DFT results

HSEsol gives the (11-20) surface plane of cesium lanthanum telluride (CsLaTe2) in #166 (7.0 Å thick) an electron affinity χ of 2.54 eV.
HSE06 predicts that ordered Zn0.5Cd0.5Se in #31 has a computed VBM–CBM gap of 1.94 eV. In the lab, Zn0.5Cd0.5Se (alloy, F-43m) shows a band gap of 2.1 eV (experimental value quoted from Adachi's 2009 compilation).
r2SCAN gives Zr(Ti) (next to 3 In, 8 Pd and 3 Ti) in intermetallic Ti2Pd3In in #164 (1 out of 12) a substitution energy E_sub of -0.29 eV.
HSE06+D3 gives ZrS2Br2 in C2/m an average layer spacing d_avg of 6.682 Å.